Computed values

Compound, Space group, System, Method, Result, experiment
WSiGe, "P3212, #153", -0.75% axial strain in the [0001] direction, r²SCAN, atomic volume 14.1 Å³ per atom, -
CdBiO2Cl, "Cmcm, #63", -, PBE, computed energy band gap 1.60 eV, -
TiO2-II, "Pbcn, #60", +1% axial strain in the [001] direction, Buckingham (force field), atomic volume 10.0 Å³ per atom, unstrained TiO2 (P42/mnm): volume 10.41 Å³/atom (diffraction)
GdScF6, "P-3m1, #164", -, PBE, D_calc 4.638 g cm⁻³; average nearest-neighbor distance ⟨dNN⟩ 2.191 Å; a-axis length 3.916 Å; unit-cell parameter c 8.523 Å; avg. NN distance at the Gd site (8 neighbors) 2.309 Å, -
ZrTiNbN3, "I4mm, #107", +1% (001) biaxial strain, PBEsol, mean density of states in a window of roughly ±0.2 eV centred on EF 0.447 states/eV per atom, -
orthorhombic perovskite KNbO3, -, "ε_biax = -2.25% in the (100) plane, all other strains zero", PBEsol, average nearest-neighbor distance ⟨dNN⟩ 2.087 Å; shortest O nearest-neighbour distance 1.907 Å; first-shell O bond distance (max.) 1.983 Å, -
Mg5S4Se, Cm, -, PET-OMat-S (machine-learned potential), atomic volume 23.8 Å³ per atom, -
Rh5B4, "P63/mmc, #194", at a pressure of 4 GPa, LAK, mean density of states in a window of roughly ±0.4 eV centred on EF 0.301 states/eV per atom, -
Ag2PbO2, C2/c, "-4.5% biaxial strain in the (001) plane, other dimensions held", PBE, E_strained − E_unstrained 24.19 meV/atom; half-trace of the in-plane stress tensor (compression negative) -4.851 GPa, -
Rb4Si2GeCS2, "Cm, #8", +0.8% axial strain in the [100] direction, PBE, a-axis length 14.55 Å; b lattice parameter 5.959 Å; unit-cell parameter c 7.408 Å; D_calc 3.111 g cm⁻³; average nearest-neighbor distance ⟨dNN⟩ 2.566 Å; shortest Si nearest-neighbour distance 1.816 Å, -
Ta4MoC5, R-3m, +1.5% biaxial strain in the (10-10) plane, PBEsol, atomic volume 11.0 Å³ per atom, -
Zn2SeTe, "R3m, #160", -, r²SCAN, atomic volume 25.4 Å³ per atom, -